Simulation summary

[HSE06] TaNbO5 [Cm], (010) surface, 9.6 Å film: calculated energy gap = 3.53 eV
[r2SCAN+D3(BJ)] SnSiS2Se2 [No. 6]: calculated energy gap = 0.40 eV
[PBE+D3(BJ)] Al2SeS [No. 156], isolated sheet, 4L: calculated energy gap = 1.46 eV
[r²SCAN] BaSr2Sn3O9 [No. 164]: calculated energy gap = 1.94 eV
[SCAN] I-copper tungsten sulfide, isolated sheet, 2L: calculated energy gap = 1.68 eV [observed: bulk Cu2WS4 (I-42m): band gap = 2.1 eV (powder, diffuse reflectance)]
[revPBE+D3(BJ)] CdZnO2 [R3m] (remark: doubtful: so small a gap may close between the k-points): calculated energy gap = 0.08 eV
[r2SCAN+rVV10] HfTiO4 (hafnium titanate) [No. 12], (100) facet, d_slab = 5.1 Å: calculated energy gap = 3.23 eV [observed: HfTiO4 (orthorhombic, Pbcn): optical gap = 3.42 eV (film, as deposited, indirect allowed transition, XPS Hf:Ti 0.48:0.52, optical absorption)]
[HSEsol] (001) B-tantalum pentoxide surface [No. 15], d_slab = 10.7 Å: calculated energy gap = 4.29 eV [observed: Ta2O5 (phase not stated): band gap = 4.0 eV (n-type)]
[GGA-PBEsol] (001) rock-salt scandium nitride surface [No. 225], d_slab = 13.6 Å: calculated energy gap = 0.00 eV [observed: bulk ScN (rock salt, Fm-3m): band gap = 1.2 eV (ARPES)]
[PBE0@PBE] K3P (potassium phosphide) [No. 194]: calculated energy gap = 1.40 eV
[PBE0] Al2AsP [No. 115]: calculated energy gap = 2.75 eV
[vdW-DF-cx] HfWN2 [P-6m2], (11-20) surface, 7.3 Å film: calculated energy gap = 0.00 eV